MoSe2 (P-6m2), at 1.5 GPa by rev-vdW-DF2 => computed band gap 1.05 eV; vs experiment: MoSe2 (P-6m2): optical gap = 1.64 eV (film, 1 layer, 12 K, micro-photoluminescence)